Crystal	Space group	Case	Theory	Remark	Result	measured
BHg₂Pd₆	Fm-3m	-	r2SCAN meta-GGA	-	theoretical density 12.70 g/cm³; energy relative to competing phases -62 meV atom⁻¹; cohesion energy 3.82 eV atom⁻¹; DOS(EF) 0.27 per eV per atom	-
AgInMg₂S₄	Pmn2₁	-	r2SCAN meta-GGA	-	E_f -1.12 eV atom⁻¹	-
Sr2BiI	Fd-3m	-	r²SCAN+rVV10	-	E_f -1.47 eV atom⁻¹	-
HgNa₆Te₃	I4/mmm	-	HSE06 hybrid DFT	-	computed minimum vertical gap between the valence and conduction bands 1.73 eV	-
Cd₆Sb₂Te₄Zn	C2/c	-	r²SCAN+rVV10	-	G 16 GPa; tensile modulus 42 GPa	-
fergusonite NbO₄Y	-	-	HSE06 hybrid DFT	-	computed minimum vertical gap between the valence and conduction bands 5.38 eV	band gap = 4.1 eV
Au₂Ga₂Pr	P4/nmm	-	r2SCAN meta-GGA	-	compression modulus 106 GPa	-
MgTi4C3N2	R-3m	-	r2SCAN meta-GGA	-	room-temperature resistivity 20.1 uOhm cm	-
F₇RhSn	Pnna	-	HSE06 hybrid DFT	-	computed minimum vertical gap between the valence and conduction bands 3.81 eV	-
Be₄Ge₁₉Sr₄	I-43m	(221) surface plane	r2SCAN meta-GGA	may be polar	γ_surf 1.02 J m-2	-
stannite-type Cu₂HgSe₄Sn	-	-	r2SCAN meta-GGA	-	volume 24.7 Å^3/atom	volume = 24.25 Å³/atom (diffraction)
B₃ClS₄	Cmc2₁	-	r2SCAN meta-GGA	-	magnetic moment 0.00 Bohr magnetons per atom	-
Ge₅Nb₅V	I222	-	r2SCAN meta-GGA	the magnetic order is undecided	magnetic moment 0.00 Bohr magnetons per atom	-
NaTaN2	Pna21	(120) surface	r²SCAN+rVV10	-	γ_surf 1.78 J m-2	-
HfN₃Ti₂	C2/m	-	r2SCAN meta-GGA	-	volume 10.3 Å^3/atom	-
Ge₄In₃Pt₃	Im-3m	(321) surface plane	r2SCAN meta-GGA	-	electron work function 4.27 eV	-
AlC₂ClNb₂Sc₂	P6₃/mmc	(0001) surface plane	RPBE	-	ΔE_H (RPBE) -1.11 eV	-
Sr2HfGeO6	Fm-3m	-	r²SCAN, harmonic	-	lowest zone-centre optical mode frequency calculated with r2SCAN (negative if imaginary) -80 cm^-1; r2SCAN frequency of the highest-lying Γ phonon before the LO-TO correction 850 cm^-1; min. cell-doubling phonon freq. (r2SCAN, imaginary as negative) -15 cm^-1; frequency of the most unstable phonon mode from r2SCAN (negative, or 0 if all modes are stable) -80 cm^-1; r²SCAN maximum phonon frequency ω_max 850 cm^-1; wavenumber of the octahedral tilting mode at the r2SCAN level (negative when imaginary) -80 cm^-1	-
N₁₂Ni₁₁PoZr₃₆	Pm	-	r2SCAN meta-GGA	-	volume 16.4 Å^3/atom	-
BeSiTi	Pnma	(012) surface plane	r2SCAN meta-GGA	-	γ_surf 2.18 J m-2	-
Pt₂Re	P6₃/mmc	(0001) surface plane	RPBE	-	ΔE_H (RPBE) -0.26 eV; CO adsorption energy (RPBE) -1.19 eV; H adsorption energy minus CO adsorption energy (RPBE) 0.93 eV	-
B₃ScW	Cmcm	(111) surface plane	r2SCAN meta-GGA	-	electron work function 4.05 eV	-
Al₂BaCu₃	Cmcm	-	r2SCAN meta-GGA	-	G 36 GPa; tensile modulus 92 GPa	-
Cl₃HfI₃Mg	R3	-	r²SCAN+rVV10	-	theoretical density 4.41 g/cm³; energy relative to competing phases 40 meV atom⁻¹; cohesion energy 3.72 eV atom⁻¹	-